rVV10 predicts that W2ZrS6 (C2/m, #12) (remark: without LO-TO splitting) has a highest Γ-point phonon frequency of 406 cm-1.
PET-OMAD-S (machine-learned potential) gives Al2GaZnCd (I4mm, #107) an elastic stiffness constant C44 of 7.78 GPa, a ν_VRH of 0.405, a longitudinal sound speed in the polycrystalline material of 3.881 km s⁻¹, an isotropic aggregate VS of 1.551 km s⁻¹ and a Debye temperature ΘD from the average sound velocity of 197.8 K.
DFT-PBEsol gives CuAcF6 (C2/m, #12) a mean atomic volume of 13 Å3/atom.
PET-OMat-S (machine-learned potential) predicts that Nb4CN3 (Cmm2) has a lowest zone-centre optic mode frequency (negative when imaginary) of 214.3 cm-1.
DFT-r2SCAN predicts that CdZnBa4 (Cmmm, #65) (-1.5% equibiaxial strain in (001)) has a mean atomic volume of 45 Å3/atom.
PET-OMat-S (machine-learned potential) predicts that IrCo2 (P-6m2, #187) (remark: not the ground state; without LO-TO splitting) has a highest Γ-point phonon frequency of 280 cm-1.
rev-vdW-DF2 gives AlPdZrMg (F-43m, #216) (fixed MgZrPdZn cell) a DOS within ~0.2 eV of EF of 0.443 states/eV per atom and a mean magnitude of the group velocity on the Fermi surface of 4.988 10⁵ m/s.
DFT-PBEsol predicts that Mn2Fe3 (Fmmm) (at 6 GPa) has a lattice constant a of 2.750 Å, a b of 3.887 Å, a lattice constant c of 19.61 Å, a crystallographic density Dx of 8.794 g/cm^3, a mean NN distance of 2.369 Å and a shortest bond length from Mn to its first coordination sphere of 2.351 Å.
DFT-PBEsol gives Ba2NaSbO (P4/mmm, #123) an E_form of -1.6 eV/atom.
DFT-HSE06 predicts that Ruddlesden–Popper Cd2Cs3Cl7 has a crystallographic density Dx of 3.724 g/cm^3, a mean NN distance of 2.865 Å, a lattice constant a of 5.313 Å, a lattice constant c of 27.54 Å and a Cs-site bond distance averaged over the first neighbor shell of 3.685 Å.
r2SCAN-L predicts that IrRe3 (Pm-3m) has an E_form of -0.1 eV/atom.
TM predicts that Cs3TlF4 (R3m) (+2% biaxial strain in the (0001) plane) has a calculated lowest direct bandgap of 4.556 eV.
vdW-DF3-opt2 predicts that SnMgGe2O6 (R3, #146) has a conduction-band effective mass of 0.31 m₀.
SevenNet-l3i5+D3(BJ) (machine-learned potential) gives CdCN2 (R-3m) (+1.6% biaxial strain in the (11-20) plane, other dimensions held) a strain energy of 5.028 meV per atom and an average of the two in-plane principal stresses (tension taken as positive) of 3.622 GPa.
PET-OMat-S (machine-learned potential) predicts that Co3Fe2MnSi6 (C2/m, #12) has a mean atomic volume of 11 Å3/atom.
AM05 predicts that LaOH (R-3m) (on the lattice of AcOH) has a calculated lowest direct bandgap of 3.318 eV.
DFT-r2SCAN predicts that Mg2Si2P3Sb (C2, #5) (fixed Mg2Si2P3As cell) has a mean NN distance of 2.321 Å and an average distance from the Sb site to its 4 nearest neighbors of 2.608 Å.
DFT-r2SCAN predicts that Cu8SF6 (R-3) has a mean atomic volume of 12 Å3/atom.
DFT-r2SCAN predicts that Hf2Sn (Cmmm) (+1% biaxial strain in the (100) plane) (remark: without LO-TO splitting) has a highest Γ-point phonon frequency of 174 cm-1.
DFT-PBEsol gives SrRbCsSe2O8 (R3m, #160) a mean atomic volume of 17 Å3/atom.
DFT-r2SCAN gives monoclinic barium bismuthate (C2/m, #12) (-1% equibiaxial strain in (001)) (remark: without LO-TO splitting) a highest Γ-point phonon frequency of 526 cm-1. As measured, unstrained BaBiO3 (breathing-distorted perovskite, C2/m) has a highest zone-centre phonon of 565 cm⁻¹ (Raman scattering).
SevenNet-0 (machine-learned potential) predicts that Sc3LaS4 (Pm-3m, #221) has a compression modulus of 96 GPa.
DFT-HSE06 predicts that Zr3N2 (R3m) has a calculated bandgap of 0.0 eV.
DFT-HSE06 gives InGeSb2 (R-3m, #166) (remark: without LO-TO splitting) a highest Γ-point phonon frequency of 130 cm-1.
DFT-PBEsol gives TiNbCN (P2/m, #10) a mean atomic volume of 10 Å3/atom.
DFT-PBEsol gives AgLaOSe (P4/nmm, #129) a hole effective mass mh* harmonically averaged over directions of 0.429 m₀, a Voigt–Reuss–Hill shear modulus of 38.39 GPa, an E_Hill of 98.86 GPa, an elastic stiffness constant C11 of 152.6 GPa and an elastic stiffness constant C12 of 57.49 GPa.
DFT-PBEsol predicts that V2Ta2Si4SbP3 (I4mm, #107) has a compression modulus of 170 GPa.
DFT-PBEsol predicts that Al5Sb3As2 (Cm, #8) (+2.25% equibiaxial strain in (001)) has a mean atomic volume of 27 Å3/atom.
DFT-PBEsol gives Co4IrMn (F-43m, #216) an E_form of 0.1 eV/atom.
DFT-r2SCAN gives Mo4ZrTa (F-43m, #216) (fixed HfZrMo4 cell) a mean NN distance of 2.827 Å and an average distance from the Ta site to its 16 nearest neighbors of 3.172 Å.
r2SCAN+SOC predicts that InBa2KBr6 (R3, #146) (remark: doubtful) has a hole effective mass mh* harmonically averaged over directions of 4.541 m₀.
N12 gives K2GeCl6 (I4/m, #87) a conduction-band effective mass of 0.60 m₀.